DFT results

[HISS] cubic IrCoCuAl (#216): theoretical band gap = 0.00 eV
[PET-OMat-S (machine-learned potential)] rhombohedral Ca4N2HI (#166) (remark: without LO-TO splitting): top optical phonon = 756 cm-1
[PBEsol+SOC] tetragonal ZrTiAs (#139), 5 GPa: density of states within about 0.2 eV of the Fermi level = 0.534 states/eV per atom
[PET-OMAD-S (machine-learned potential)] CsKS (P42/mmc): volume = 38.6 Å³/atom
[r2SCAN+D4] tetragonal Na4Be4AsP3 (#107): static permittivity = 12.0
[PBEsol+D3(BJ)] orthorhombic Be2C3 (#58) (remark: doubtful): hole mass (harmonic mean over directions) = 0.915 m_e
[HISS] CaLa2Pt3 (P4/mmm): density of states within about 0.4 eV of the Fermi level = 0.409 states/eV per atom
[DFT (PBEsol)] Rb2KTeH (P4/mmm): mean electron mass = 0.44 m_e
[BEEF-vdW] monoclinic NiAg4Sn (#12): density of states within about 0.2 eV of the Fermi level = 0.404 states/eV per atom
[DD-RSH-CAM] monoclinic CdV2O6 (#12), using the ZnV2O6 cell parameters: theoretical smallest direct gap = 5.405 eV
[RPA@r2SCAN] triclinic AuSH (#2): energy of formation = -0.01 eV/atom
[LDA+SOC] tetragonal CuAl7 (#123), using the AgAl7 cell parameters: theoretical band gap = 0.00 eV
[MS0] PbGe3Si2N8 (R-3m): energy of formation = 0.10 eV/atom
[DFT (PBEsol)] hexagonal InCu (#194): density of states within about 0.2 eV of the Fermi level = 0.440 states/eV per atom, mean Fermi velocity = 10.28 10⁵ m/s
[MACE-MPA-0 (machine-learned potential)] trigonal SrCaS2O8 (#164): energy of formation = -2.35 eV/atom
[r2SCAN+rVV10] monoclinic MoSSe (#8), biaxially strained by +1.5% in the (100) plane: theoretical band gap = 0.75 eV; vs experiment: MoSSe (P3m1): optical gap = 1.68 eV (film, 1 layer, photoluminescence)
[r2SCAN+SOC] tetragonal Y4Sn2N (#139): energy of formation = -1.17 eV/atom
[r2SCAN meta-GGA] tetragonal ordered PtSe0.25S0.75 (#121): density = 10.22 g/cm³, mean distance to the nearest neighbour = 2.336 Å, lattice constant a = 5.004 Å, lattice constant c = 12.40 Å, mean distance from S to its 4 nearest neighbours = 2.337 Å, mean distance from Se to its 4 nearest neighbours = 2.399 Å
[DFT (PBEsol)] LaY2Tl3Se6 (C2/m): static permittivity = 22.3
[DFT (PBEsol)] rhombohedral MgSiO3 (#155), 8 GPa: lowest optical phonon at the zone centre (negative if imaginary) = 234.6 cm⁻¹, mean lattice thermal conductivity at 300 K = 22.78 W/(m K), lattice thermal conductivity across the c axis at 300 K = 20.43 W/(m K), lattice thermal conductivity along the c axis at 300 K = 27.48 W/(m K), mean lattice thermal conductivity at 300 K with a single isotope of each element = 23.09 W/(m K); vs experiment: MgSiO3 (enstatite, Pbca) at ambient pressure: thermal conductivity = 4.34 W/(m K) (293 K), thermal conductivity = 4.5 W/(m K) (298 K, average of literature measurements, mostly 20-35 C), thermal conductivity = 4.47 W/(m K) (293 K)
[DFT (PBEsol)] trigonal CsGeAs (#156): shear modulus (Hill average) = 18.45 GPa, Young's modulus (Hill average) = 46.61 GPa, elastic constant C11 = 62.74 GPa, elastic constant C12 = 18.89 GPa, elastic constant C13 = 21.02 GPa
[MS-PBEl] rhombohedral Ca2TlIO6 (#146): volume = 16.2 Å³/atom
[RPA@r2SCAN] hexagonal Mg5Pd (#189): energy of formation = -0.22 eV/atom
[HSE12s+SOC] rhombohedral ordered In1.5Al0.5Se3 (#146): volume = 24.1 Å³/atom